{"compound": "HfTiMnRh", "space_group": "P4mm", "method": "PET-OMat-S (machine-learned potential)", "atomic volume [Å³/atom]": 15.3}
{"compound": "MnBeSe2 (manganese beryllium selenide)", "space_group": "P-4m2", "method": "SevenNet-l3i5 (machine-learned potential)", "atomic volume [Å³/atom]": 21.7}
{"compound": "Ta-V-Mo compound Ta3V2Mo3", "space_group": "Immm", "method": "r²SCAN", "atomic volume [Å³/atom]": 15.9}
{"compound": "Ag-In compound Ag3In", "space_group": "Pmmn", "method": "GGA-PBEsol", "atomic volume [Å³/atom]": 17.7, "measured": "Ag3In (Pm-3m): volume = 17.79 Å³/atom (diffraction)"}
{"compound": "Al2Ga3P4Sb", "space_group": "R3m", "method": "GGA-PBEsol", "atomic volume [Å³/atom]": 21.8}
{"compound": "Ca-Ir-Ni compound Ca2Ir2Ni", "space_group": "Immm", "method": "GGA-PBEsol", "atomic volume [Å³/atom]": 19.3}
{"compound": "Co4CuPt3Ni6", "space_group": "P1", "method": "MACE-MPA-0 (machine-learned potential)", "atomic volume [Å³/atom]": 12.2}
{"compound": "Ti-Pd-Au compound TiPd2Au4", "space_group": "C2/m", "method": "EAM (force field)", "atomic volume [Å³/atom]": 16.6}